Calculated properties

According to PBEsol, SrBe₂PAs [I4mm] has a mean atomic volume of 17.1 A^3/atom.

At the PBEsol level, InO [I4/mmm] shows a mean atomic volume of 18.2 A^3/atom.

According to AM05, RbCd₂BO₃BrCl [R3] has a mean atomic volume of 26.8 A^3/atom.

At the r2SCAN+D3(BJ)-ATM level, Cs₃Li₃Bi₂ [R3̄m] shows a mean atomic volume of 40.8 A^3/atom.

At the LDA level, Mg3ZnIn2 [P4/mmm] shows a mean atomic volume of 20.6 A^3/atom.

At the LDA level, YAu₂Ge₂ [I4/mmm] shows a mean atomic volume of 18.8 A^3/atom.

At the r2SCAN-L level, coloradoite (HgTe) (under 2 GPa pressure) shows a mean atomic volume of 34.7 A^3/atom. Experimentally, HgTe (F-43m) at ambient pressure has a volume of 33.85 Å³/atom (diffraction).

According to r2SCAN+rVV10, PdCo2Sn4 [R-3m] has a mean atomic volume of 18.6 A^3/atom.

According to HSE06, CdZnSeTe [P3m1] has a mean atomic volume of 29.0 A^3/atom.

At the r2SCAN level, TiPt3 [I4/mmm] shows a mean atomic volume of 15.1 A^3/atom. As measured, TiPt3 (P-3m1) has a volume of 14.61 Å³/atom (diffraction).

According to HSE06, Cs₂KMoF₆ [Fm3̄m] has a mean atomic volume of 20.0 A^3/atom.

At the r2SCAN+D3(BJ) level, Hf₂TeSeS₈ [P1̄] shows a mean atomic volume of 22.8 A^3/atom.

At the PET-OMat-S (machine-learned potential) level, rock-salt MgTe (ε_biax = +0.5% in the (001) plane) shows a mean atomic volume of 26.8 A^3/atom. Experiment gives unstrained MgTe (P63mc) a volume of 32.42 Å³/atom (diffraction).

At the PBEsol level, ThCr2Si2-type BaNi₂As₂ shows a mean atomic volume of 19.3 A^3/atom.

According to PET-OMAD-S+D3(BJ) (machine-learned potential), Bi₂SSe₂ [R3̄m] has a mean atomic volume of 25.6 A^3/atom.

At the r2SCAN level, Ga₃AlAs₃Bi [R3m] shows a mean atomic volume of 24.9 A^3/atom.

At the LDA level, ZrSe₂ [R3̄m] shows a mean atomic volume of 25.0 A^3/atom.

According to rev-vdW-DF2, CaAu2P [Cm] has a mean atomic volume of 21.7 A^3/atom.

According to HISS+SOC, chalcopyrite CuGaTe₂ [I4̄2d] ([100] axis strained uniaxially by +2%) has a mean atomic volume of 27.5 A^3/atom.

At the MACE-MPA-0 (machine-learned potential) level, ZrGeO₄ [C222₁] shows a mean atomic volume of 26.4 A^3/atom. As measured, ZrGeO4 (I41/a) has a volume of 10.41 Å³/atom (diffraction).

According to GFN1-xTB (tight binding), ZnIn₆SiN₈ [P4̄2m] has a mean atomic volume of 16.5 A^3/atom.

At the PET-OMAD-S (machine-learned potential) level, Sr4GeSe5 [I4] shows a mean atomic volume of 28.6 A^3/atom.

At the r2SCAN level, MgHg₂TeSSe [P2₁] shows a mean atomic volume of 29.1 A^3/atom.

According to r2SCAN, CsRbLi2Sn2S4 [Cm] has a mean atomic volume of 28.4 A^3/atom.

At the PET-OMat-S (machine-learned potential) level, Rh₃Sb [I4/mmm] shows a mean atomic volume of 15.5 A^3/atom.

According to r2SCAN, HfCuSn [P6₃mc] ([11̄00] axis strained uniaxially by -2%) has a mean atomic volume of 18.2 A^3/atom.

According to vdW-DF3-opt1, MgAg2SbS4 [I-42m] has a mean atomic volume of 24.1 A^3/atom.

According to PBEsol, Ge₇S₅Se₂ [R3̄m] has a mean atomic volume of 19.7 A^3/atom.

At the GFN1-xTB (tight binding) level, Ti₄MoV₃C₄ [R3m] shows a mean atomic volume of 11.3 A^3/atom.

At the PBEsol level, Ga₃AlP₃Sb [Amm2] shows a mean atomic volume of 22.1 A^3/atom.

According to GFN1-xTB (tight binding), In5P2As2Sb [Cm] (+1.6% uniaxial strain along [100]) has a mean atomic volume of 28.6 A^3/atom.

According to r2SCAN+D3(BJ)-ATM+SOC, Ag₃TaSSe₃ [R3m] (ε_biax = -0.75% in the (0001) plane) has a mean atomic volume of 28.6 A^3/atom.